First-principles data

Cu₂MgSiTe₄ in I4̄2m, tetragonal, (001) slab by r2SCAN => ionization energy 4.8 eV
Na2Se2O7 in Fdd2, (100) surface by r2SCAN => ionization energy 7.4 eV
MgO₂V in R3̄m, rhombohedral, (101̄4) slab by r2SCAN => ionization energy 1.9 eV
As₉F in P3̄, trigonal, (0001) slab by r²SCAN+rVV10 => ionization energy 5.7 eV
K₂Mg₂O₆Te in C2/m, monoclinic, (001) slab by r2SCAN => ionization energy 2.1 eV
BiCs₃Hg₂Sn in P2₁/m, monoclinic, (001) slab by r2SCAN => ionization energy 3.0 eV
rhombohedral AlLaO₃ in R3̄c, rhombohedral, (101̄4) slab by r2SCAN => ionization energy 6.4 eV
β-O₃Te, (213̄1) slab by r²SCAN+rVV10 => ionization energy 6.3 eV
KNbMoO6 in P4bm, (110) surface by PBEsol => ionization energy 5.9 eV
ZnGaAlAs2S in P3m1, (11-20) surface by r2SCAN => ionization energy 5.5 eV
Ga₂S₄Zn in P4̄2m, tetragonal, (001) slab by PBEsol => ionization energy 5.2 eV
MoP₂S₂ in P3̄m1, trigonal, (0001) slab by r²SCAN+rVV10 => ionization energy 5.5 eV
Bi2Sb2TeSe5 in P21/m, (001) surface by r²SCAN+rVV10 => ionization energy 5.7 eV
Cs₂HgP in R3̄m, rhombohedral, (101̄1) slab by r²SCAN+rVV10 => ionization energy 2.3 eV
perovskite N₂OSmTa, (121) slab by r²SCAN+rVV10 (remark: 4f levels left out) => ionization energy 5.4 eV
RuSbS in P21/c, (010) surface by r²SCAN+rVV10 => ionization energy 4.9 eV
monoclinic HfO₂ in P2₁/c, monoclinic, (111̄) slab by r2SCAN => ionization energy 6.8 eV
AsLiMn in P4/nmm, tetragonal, (001) slab by r2SCAN => ionization energy 3.5 eV
Bi₃FeO₆ in Cmc2₁, orthorhombic, (110) slab by r²SCAN+U => ionization energy 5.4 eV
O₂Zr in C2/c, monoclinic, (110) slab by r2SCAN => ionization energy 7.4 eV
ordered GeSe₀.₅S₀.₅ in P2₁/m, monoclinic, (100) slab by r²SCAN+rVV10 => ionization energy 5.0 eV [expt.: GeSe0.5S0.5 (alloy, Pnma): ionisation energy 5.6 eV (XPS)]
2H-S₂W, (0001) slab by r²SCAN+rVV10 => ionization energy 5.5 eV [expt.: S2W (R3m): ionisation energy 5.74 eV (film, 1 layer)]
AgAsMo₂S₃ in Pm, monoclinic, (010) slab by r²SCAN+rVV10 => ionization energy 4.9 eV
HfS₄Sr in P2₁, monoclinic, (001) slab by r²SCAN+rVV10 => ionization energy 5.9 eV